Calculated properties

At the r²SCAN+SOC level, YAu$_{2}$Ga$_{2}$ (space group P4/nmm) (remark: doubtful: it includes the strain energy of another functional's geometry) shows a ΔE$_{f}$ of -0.7 eV atom⁻¹.
At the r2SCAN level, the Fe$_\text{Cu}$ defect (site 1 of 2) in famatinite (Cu$_{3}$SbS$_{4}$) (1-in-12 replacement) shows a lattice parameter a of 5.410 angstrom, a lattice parameter c of 10.70 angstrom, an avg. dopant–NN distance (4 neighbors) of 2.273 angstrom and a relative change in volume per atom of 1.078 %.
According to N12, the (001) facet of V$_{3}$WCr (space group C2/m) (film 11.7 angstroms in thickness) has an E$_{vac}$ − E$_{F}$ of 3.5 eV.
At the HSE06 level, Al substituting for B in MnB2TiO6 (space group R-3) (7.14% Al) shows a calculated largest E$_{g}$ near the Fermi energy of 3.402 eV, a calculated energy gap between occupied and unoccupied states of 3.402 eV, a total spin moment m$_{s}$ of the cell of 35 Bohr magnetons and a largest on-site spin moment of 4.482 Bohr magnetons.
According to PBEsol, Re substituting for Ag in Ag (space group Fm-3m) (1 in 27) has a spin polarisation of the electronic states near the Fermi level of -22.64 %.
According to PBEsol, Mn$_{6}$SiGeC$_{2}$ (space group I-42m) (remark: doubtful) has a net spin moment of 0.2 μ_B/atom.
According to rVV10, a sheet of TaSn2S6 (space group C2/m) (2 layers) has a cleavage energy of 0.4 J m⁻².
According to SevenNet-l3i5+D3(BJ) (machine-learned potential), the (010) facet of Lu$_{2}$Zr$_{2}$O$_{7}$ (space group C2/m) (film 9.2 angstroms in thickness) has a surface formation energy of 1.4 J m⁻².
According to HISS+SOC, the (110) surface of cubic BaF2 (space group Fm-3m) (4.3 Å film) has a calculated min. direct gap of 8.443 eV. In the lab, bulk BaF2 (Fm-3m) shows a smallest direct gap of 11.0 eV (far-UV reflectance).
According to GAM, the (100) facet of TlCuBiCl$_{6}$ (space group C2) (film 3.5 angstroms in thickness) has an ionization potential of 6.5 eV.
At the r2SCAN level, the O$_\text{N}$ defect in Hf$_{2}$InN (space group R-3m) (1-in-7 replacement) shows a substitutional energy of -0.6 eV.
According to HSE06, the (11-20) surface of NaCuBrI (space group P3m1) (4.3 Å film) has a surface formation energy of 0.1 J m⁻².